Computed values

Formula; Space group; Case; Theory; Atomic volume [Å^3/atom]; observed
defect chalcopyrite ZnGa2S4; -; -1% uniaxial strain along [100]; PET-OMAD-S (machine-learned potential); 20.3; -
NbAs; No. 109; -; r2SCAN; 17.6; volume = 17.39 Å³/atom (diffraction)
2H-ScCuO2; No. 194; -; r2SCAN; 12.7; volume = 12.77 Å³/atom (100 K, diffraction)
beta-Ge3N4; -; -0.8% uniaxial strain along [0001]; MACE-MPA-0 (machine-learned potential); 12.6; -